DFT results

At the PBE level, cubic In2Cu [Fm-3m, no. 225] shows a bulk elastic modulus of 60 GPa.
At the LAK level, bct elemental tin [I4/mmm, no. 139] ((110) biaxial strain, ε_∥ = +2.4%, ε_⊥ = 0) shows a near-Fermi-level density of states (DOS, window half-width ≈ 0.2 eV) of 0.548 states/eV per atom, a Fermi-surface average of v_F of 14.73 10⁵ m/s and a mean biaxial stress (tension positive) of 1.498 GPa.
According to RPBE, hexagonal Zr3O [P6_322, no. 182] has a calculated energy gap of 0.00 eV.
According to r2SCAN, Ba4Zr3SnO12 [P4/mmm] has a crystallographic density D_x of 6.410 g/cc, an avg. NN distance r_NN of 2.257 angstrom, an a of 4.194 angstrom, a c-axis length of 16.70 angstrom and a mean distance between the tin site and the 6 closest atoms of 2.078 angstrom.
At the r2SCAN+rVV10 level, a sheet of zinc telluride shows an IP of 5.32 eV.
At the PBEsol level, rhombohedral In2NP [R3m, no. 160] shows a near-Fermi-level density of states (DOS, window half-width ≈ 0.2 eV) of 0.127 states/eV per atom.
According to r2SCAN, trigonal ordered WS0.75SeTe0.25 [P3m1, no. 156] has a calculated energy gap of 0.60 eV.
According to PBEsol, hcp elemental magnesium [P6_3/mmc, no. 194] ((11-20) biaxial strain, ε_∥ = -2.4%, ε_⊥ = 0) (remark: doubtful) has a near-Fermi-level density of states (DOS, window half-width ≈ 0.2 eV) of 0.369 states/eV per atom.
According to PBEsol, hexagonal Mn3Ir [P6_3/mmc, no. 194] has a near-Fermi-level density of states (DOS, window half-width ≈ 0.2 eV) of 1.100 states/eV per atom.
At the PBE level, tetragonal Sr3Hf2SnO9 [P4/mmm, no. 123] (at 2.5 gigapascals) shows a volume per atom of 13.9 Å^3/atom.
At the LDA level, hexagonal mercury(II) selenide [P6_3/mmc, no. 194] shows a near-Fermi-level density of states (DOS, window half-width ≈ 0.2 eV) of 0.343 states/eV per atom, a Fermi-surface average of v_F of 5.388 10⁵ m/s, a modulus of rigidity (Hill average) of 3.15 GPa, a Young's modulus (Voigt–Reuss–Hill average) of 9.32 GPa and a Hill-averaged Poisson ratio of 0.479. Experimentally, HgSe (F-43m) has a shear modulus of 14.8 GPa (isotropic average of measured elastic constants) and a Poisson's ratio of 0.361 (isotropic average of measured elastic constants).
At the optB86b-vdW level, orthorhombic ordered In0.75Ga0.25 [Cmmm, no. 65] (remark: doubtful) shows a Fermi-surface average of v_F of 10.36 10⁵ m/s.